Computed values

Compound	Space group	Theory	Elastic tensor component C33 [GPa]	Elastic tensor component C44 [GPa]	Elastic tensor component C66 [GPa]	experimental value
ZrW2O8	P213	vdW-DF2	133	25.6	25.6	C44 = 29.4 GPa (0 K, resonant ultrasound)
CdSb	Pbca	SCAN	76.3	14.4	21.7	-
rock-salt YSb	Fm-3m	SCAN	148	27.5	27.5	-
orthorhombic K2SO4	-	r²SCAN+rVV10	68.6	17.3	23.0	-
perovskite KMgF3	-	optB88-vdW	139	47.8	47.8	C44 = 50 GPa (298 K, ultrasonic pulse superposition)
hexagonal close-packed Ru	-	B3LYP	650	193	197	C33 = 624.2 GPa (hcp), C44 = 181 GPa (hexagonal, single crystal, 298 K), C66 = 187.4 GPa (hexagonal, single crystal, 298 K)
Ca2CuO3	Immm	r²SCANh	280	118	44.1	-
hauerite (MnS2)	-	HSEsol	130	36.4	36.4	-
GdB6	Pm-3m	r²SCANh	495	57.9	57.9	C44 = 42 GPa (single crystal, 200 K, ultrasonic)
spinel ZnFe2O4	Fd-3m	revPBE+D3	206	75.7	75.7	C44 = 75.9 GPa (single crystal, 0 K, ultrasound velocity)
ReB4	P6_3/mmc	optB88-vdW	978	156	218	-
LuNi2B2C	I4/mmm	RPBE	296	53.8	131	C33 = 306.8 GPa (77 K, ultrasonic phase method), C44 = 59.7 GPa (77 K, ultrasonic phase method), C66 = 157.1 GPa (77 K, ultrasonic phase method)
srebrodolskite (Ca2Fe2O5)	-	rVV10	190	57.7	54.8	-
NaCl-type NaI	-	optB86b-vdW	37.6	7.5	7.5	C44 = 7.37 GPa (single crystal, 293 K, ultrasonic)
paraelectric SbSI	-	vdW-DF3-opt2	33.6	23.7	10.0	-
rutile SnO2	-	r²SCAN+D3	444	101	209	C33 = 449.6 GPa (single crystal), C44 = 103.1 GPa (single crystal, 300 K), C66 = 207.4 GPa (single crystal)
rock-salt RbCl	Fm-3m	BLYP	27.8	5.5	5.5	C44 = 4.7 GPa (single crystal, 300 K)
ZrSiO4	I4_1/amd	BLYP	425	97.3	48.0	C33 = 490 GPa (zircon, single crystal, nonmetamict), C44 = 113.3 GPa (zircon), C66 = 49 GPa (single crystal, 295 K, adiabatic)
SrIn2As2	P6_3/mmc	r²SCAN0	103	34.1	37.9	-
rock-salt EuS	Fm-3m	HSE06+D3	148	28.0	28.0	C44 = 27.3 GPa (NaCl type, single crystal)
A15 Mo3Si	Pm-3n	OFR2	501	118	118	C44 = 130 GPa (single crystal, nanoindentation)
B1 SrSe	-	OFR2	110	22.7	22.7	-
Ta4AlC3 MAX phase	-	HSE06+D3	430	217	166	-
sodalite-type Ca4Al6WO16	I-43m	HSE06	116	56.9	56.9	-